First-principles data

1. tetragonal NaBS2O8 [I-4]: G₀W₀@r2SCAN (without spin-orbit coupling, for such light atoms) computed G0W0+SOC direct band gap 10.38 eV, computed offset of the smallest direct gap above the band gap in G0W0 with SOC 0.19 eV
2. rhombohedral Rb2Na2CdBi2 [R-3m]: PBE V/N 44.4 Å³ per atom
3. betaII-Li2ZnSiO4: r2SCAN computed band gap E_g 4.63 eV
4. orthorhombic RbAgSe [Cmcm]: r2SCAN+rVV10 crystallographic density D_x 4.85 g/cc, energy relative to competing phases 33 meV atom⁻¹, cohesive energy (E_coh) 3.00 eV/atom
5. orthorhombic CsAu(OH)4 [Amm2]: r2SCAN+rVV10 crystallographic density D_x 5.32 g/cc, energy relative to competing phases -39 meV atom⁻¹, cohesive energy (E_coh) 3.59 eV/atom
6. double perovskite Ba2CdWO6 [Fm-3m]: DD-r2SCANH with spin-orbit coupling computed band gap E_g 5.26 eV
7. rhombohedral NaV2Cl6 [R3]: r2SCAN+U magnetization M 0.56 μB per atom
8. LiCrSi2O6 [C2/c]: r2SCAN crystallographic density D_x 3.44 g/cc, energy relative to competing phases -4 meV atom⁻¹, cohesive energy (E_coh) 5.94 eV/atom
9. K3NaFe2O8 [P-3m1]: r2SCAN+U magnetization M 0.00 μB per atom
10. tetragonal LiLaSiO4 [I-4]: HSE06 computed E_g (direct) 6.83 eV
11. orthorhombic HfNiSi [Pnma]: r2SCAN E_form -0.91 eV/atom
12. triclinic Tl2SnTe2 [P1], spin-restricted: r2SCAN+rVV10 V/N 33.5 Å³ per atom
13. orthorhombic CuHgSeI [Pna21]: HSE06 computed band gap E_g 1.58 eV
14. Ba2AcTaO6 [I4/m]: r2SCAN magnetization M 0.00 μB per atom
15. Na3Lu2Cl9 [P1]: HSE06 computed E_g (direct) 6.66 eV
16. monoclinic TiCl3 [C2/m], double counting: following, kelvin: 600: PBEsol+DMFT at 600 K, paramagnetic DMFT bandgap E_g in the PM phase 0.6 eV, maximum persistent local moment μ_loc (one Cartesian component, paramagnetic DMFT) 1.0 Bohr magnetons, largest instantaneous local magnetic moment along one axis from DMFT 1.40 Bohr magnetons
17. cubic DyMgRhPb [F-43m]: r2SCAN crystallographic density D_x 9.73 g/cc, electronic DOS g(E_F) 0.52 per eV per atom
18. monoclinic Na3Ru2O6 [Cm]: r2SCAN crystallographic density D_x 4.42 g/cc, cohesive energy (E_coh) 4.42 eV/atom, electronic DOS g(E_F) 0.128 per eV per atom
19. orthorhombic NiMn2O4 [Fdd2]: r2SCAN E_form -1.77 eV/atom
20. monoclinic Cs2NaNiF6 [C2/m]: r2SCAN+U (remark: the magnetic order is undecided) maximum local magnetic moment 0.91 Bohr magnetons, saturation magnetisation μ_0M_s 0.07 T, min(E_non-FM) − E_FM 0.0 meV per magnetic atom
21. NaVSi2O6 pyroxene: r2SCAN+U modulus of rigidity 75 GPa, E 188 GPa
22. orthorhombic Yb2NiH [Cmcm]: r2SCAN E_form -0.38 eV/atom
23. orthorhombic TeO2 [Pnma]: r2SCAN+D4 E_form -1.03 eV/atom [experimental value: TeO2 (P41212): formation enthalpy -77.1 kcal/mol (298 K)]
24. rhombohedral RbLaO2 [R-3m]: r2SCAN modulus of rigidity 37 GPa, E 94 GPa
25. orthorhombic Rb2FeCl4 [Fmmm]: r2SCAN+U+rVV10 crystallographic density D_x 3.12 g/cc, energy relative to competing phases 9 meV atom⁻¹
26. cubic GdXeBr3 [I4132]: r2SCAN+rVV10 V/N 39.5 Å³ per atom
27. rhombohedral Co3SnGeS2 [R-3m]: r2SCAN crystallographic density D_x 7.11 g/cc, cohesive energy (E_coh) 4.11 eV/atom, electronic DOS g(E_F) 0.22 per eV per atom
28. orthorhombic V2B3 [Cmcm]: PBE V/N 8.3 Å³ per atom [experimental value: volume 8.41 Å³/atom (diffraction)]
29. tetragonal DyAu8In [P4/m]: PBE E_form -0.34 eV/atom
30. orthorhombic KAsO3 [Pbcn]: r2SCAN computed band gap E_g 4.12 eV
31. hexagonal Lu3IrAg2Al3 [P-62m]: r2SCAN E_form -0.62 eV/atom
32. PdSeS [P21]: HSE06 computed band gap E_g 1.25 eV [experimental value: PdSeS (alloy, Pbca): band gap 0.65 eV]